First-principles data

* NbFe2 (I4/mmm): GGA-PBEsol (remark: without LO-TO splitting) highest optical phonon frequency at Γ 262 cm^-1
* LaHg3Al (I4mm), -1% (001) biaxial strain: SevenNet-l3i5 (machine-learned potential) (remark: without LO-TO splitting) highest optical phonon frequency at Γ 268 cm^-1
* MgTiNi2 (Fm-3m): HSE (remark: without LO-TO splitting) highest optical phonon frequency at Γ 333 cm^-1
* zinc blende GaSb, +2% equibiaxial strain in (001), other strain components zero: PET-OMat-S (machine-learned potential) (remark: without LO-TO splitting) highest optical phonon frequency at Γ 200 cm^-1 [experimental value: unstrained GaSb (zinc blende, F-43m): highest zone-centre phonon = 225.6 cm⁻¹ (Raman scattering)]